cubic perovskite CaZrO3, started as Pm-3m
functional: PBE
mean atomic volume: 14 A^3/atom
measured: volume = 12.99 Å³/atom (diffraction)

C14 TiCr2
functional: PET-OMat-S (machine-learned potential)
mean atomic volume: 13 A^3/atom
measured: volume = 14.05 Å³/atom (diffraction)

ZnSiSb2 (P3m1, no. 156), +3.6% uniaxial strain along [0001], other dimensions held
functional: SevenNet-0 (machine-learned potential)
strain-induced change in total energy: 9.115 meV/atom
uniaxial stress σ (positive in tension): 2.715 GPa

WNb2 (P-3m1)
functional: LDA
mean atomic volume: 16 A^3/atom

L12 Ni3Al
functional: PET-OMat-S (machine-learned potential)
mean atomic volume: 11 A^3/atom

ordered In0.5Ga0.5Se (P-6m2, no. 187)
functional: PBE+D3(BJ)
computed bandgap: 0.4 eV

Re3B (Cmcm, no. 63), at 15 GPa
functional: r²SCAN
electronic DOS in a window of about ±0.2 eV centered on the Fermi energy: 0.515 states/eV per atom

MoP (P-6m2), +1.2% biaxial strain in the (0001) plane
functional: PBEsol
lowest ω_opt(Γ) (< 0 if imaginary): 397.9 cm⁻¹